Calculated properties

| crystal | space group | case | functional | remark | static relative permittivity | expt. |
|---|---|---|---|---|---|---|
| Sr2AuBiO6 | C2/m, No. 12 | (010) plane strained biaxially by -0.8% | r²SCAN | - | 16 | - |
| Mg3CdZn2Se6 | P1, No. 1 | - | r²SCAN | - | 8 | - |
| CaBi2ZrO6 | R3, No. 146 | - | r2SCAN+D3(BJ) | - | 36 | - |
| In2SSe2 | Cm, No. 8 | - | r²SCAN | doubtful | 11 | - |
| Ca2CdSeO6 | R3, No. 146 | at the lattice parameters of Ca2CdTeO6 | r²SCAN | - | 18 | - |
| Sr4AlGa3O10 | Fmm2, No. 42 | at the lattice parameters of Ca4AlGa3O10 | r²SCAN | - | 9 | - |
| Ga3AlP2As2 | Pmm2, No. 25 | at p = 1 GPa | r²SCAN | - | 12 | - |
| Sc4S7O | Cm, No. 8 | - | r²SCAN | - | 15 | - |
| MgSc2SnN4 | I-42m, No. 121 | - | PBEsol | - | 11 | - |
| BaS3 | Aea2, No. 41 | - | PBEsol | doubtful | 10 | - |
| Ga2S2Te | I41md, No. 109 | (110) plane strained biaxially by +0.75% | PBEsol | - | 9 | - |
| In2AlGaB2N6 | P1, No. 1 | at p = 3 GPa | PBEsol | - | 12 | - |
| CsSbCl6 | R-3 | +1.2% biaxial strain in the (0001) plane | r²SCAN | - | 6 | - |
| Lu2PdZnO6 | R-3, No. 148 | - | PBEsol | - | 16 | - |
| Y4S3O4 | Amm2, No. 38 | - | PBEsol | - | 18 | - |
| Sr4As2ClBr | P2/m | - | r²SCAN | - | 13 | - |
| KSnF3 | P21/m, No. 11 | - | PBEsol | - | 10 | - |
| SrPbF6 | R-3 | - | r²SCAN | doubtful: two programs disagree under PBEsol | 13 | - |
| CO2 | I-4m2 | - | PBEsol | - | 6 | CO2 (Pa-3): static permittivity 2.12 (polycrystal, 96% dense, time-domain reflectometry) |
| CuInGeS4 | I-4, No. 82 | +3% biaxial strain in (100), no Poisson relaxation | PBEsol | doubtful | 11 | - |
| K2HSI | P21/m | - | r²SCAN | - | 6 | - |
| Ca4H6BrCl | C2/m | +0.75% biaxial strain in the (010) plane | PBEsol | - | 14 | - |
| Lu2TaNbO8 | I-4 | - | r²SCAN | - | 21 | - |
| Cs3RbAu2P2 | Pm, No. 6 | - | PBEsol | doubtful | 15 | - |